First-principles data

Mn23B6 in Fm-3m
functional: r²SCAN
remark: the magnetic order is undecided
net spin moment: 0.23 μB/atom

LiScSiO4 in Pnma
functional: r²SCAN
high-frequency dielectric constant ε_∞ (r2SCAN): 3.23

Al1 B5 Mn4 in Cmcm, element: Al
functional: r²SCAN
surface energy for the energetically favored orientation and termination: 1.82 J m⁻²
electron work function for the energetically most favorable surface orientation and termination: 4.00 eV

Bi1 Cu16 Ga1 Ge7 S32 Zn7 in P1
functional: r2SCANh
formation energy from the elements: -0.58 eV atom⁻¹

Cd1 Mg2 Se3 in Cc
functional: r2SCAN+rVV10
mass density: 4.11 g/cm3
decomposition energy ΔE_d (compound minus competing phases): 17 meV per atom
atomization energy per atom: 3.39 eV atom⁻¹

Mg1 Ni2 Sb2 Ti1 in I-42d
functional: RPBE
hydrogen adsorption energy calculated with the RPBE functional: -0.66 eV

Al1 Fe2 Ir4 Mg1 in P4/mmm
functional: r²SCAN
net spin moment: 1.13 μB/atom

Ca1 Cu3 Ga1(103) slab in I4mm
functional: GGA-PBEsol
surface formation energy: 0.95 J m⁻²

Hf2 N3 Ti1 in I4/mmm
functional: r²SCAN
mass density: 11.21 g/cm3
decomposition energy ΔE_d (compound minus competing phases): 31 meV per atom
atomization energy per atom: 7.19 eV atom⁻¹
D(E_F): 0.34 per eV per atom

AgPdF4 in C2/m
functional: r²SCAN
mass density: 5.45 g/cm3
decomposition energy ΔE_d (compound minus competing phases): 31 meV per atom
atomization energy per atom: 3.15 eV atom⁻¹

Co1 Ni3 Si4 in R3
functional: r²SCAN
compression modulus: 220 GPa

SnS in R-3m
functional: HSE06+D3
calculated VBM–CBM gap: 0.55 eV
lab value: SnS (Pnma): band gap = 1.01 eV (powder, diffuse reflectance spectroscopy)

Ag1 Ga1 Li2 S5 Si1 in P2_1
functional: HSE
V/N: 20.3 A^3/atom

W5Re2C7 in P-6m2
functional: r²SCAN
formation energy from the elements: -0.05 eV atom⁻¹

Bi1 H2 O4 Sc1 in Cm
functional: the RPA on parting layers (on PBEsol's orbitals, with r2SCAN+D4's spacing and relaxation)
ACFDT-RPA exfoliation energy E_exf: 48.3 meV/Å²

Cu3Mn2Ta2O12 in Pn-3, (110) surface
functional: r2SCAN+U
remark: may be polar
surface formation energy: 1.46 J m⁻²

CaPtIn4 in Cmcm
functional: r²SCAN
net spin moment: 0.00 μB/atom

Ni12 P7 Sc2 in P-6
functional: r²SCAN
V/N: 11.7 A^3/atom
lab value: volume = 12.03 Å³/atom (diffraction)

Ir5 Na1 P3 in P4/nmm
functional: r²SCAN
mass density: 12.95 g/cm3
decomposition energy ΔE_d (compound minus competing phases): 48 meV per atom
atomization energy per atom: 5.72 eV atom⁻¹
D(E_F): 0.26 per eV per atom

Ag6 Au5 B4 Pt19 in P1
functional: r²SCAN
V/N: 15.1 A^3/atom

SiC in Pbca
functional: r²SCAN
conduction-band density of states effective mass: 0.64 m₀
hole density-of-states effective mass: 1.07 m₀
smallest splitting between the lowest and next conduction bands near the conduction band minimum: 0.00 eV
smallest principal value of the conduction-band effective mass tensor: 0.30 m₀
effective electron mass m_n* in the direction of largest mass: 0.49 m₀
splitting between the spin-up and spin-down conduction band minima: 0.00 eV
lab value: SiC (α, wurtzite, P63mc): electron mass = 0.6 m_e

C1 Co6 N1 Zn2 in P4/mmm
functional: r²SCAN
V/N: 10.3 A^3/atom

Ba5 Hf2 O8 Rb2 in I4mm
functional: r2SCAN+rVV10
V/N: 25.3 A^3/atom

Bi10 Cu1 La1 O28 Ta4(011) slab in P1
functional: r²SCAN
surface formation energy: 0.59 J m⁻²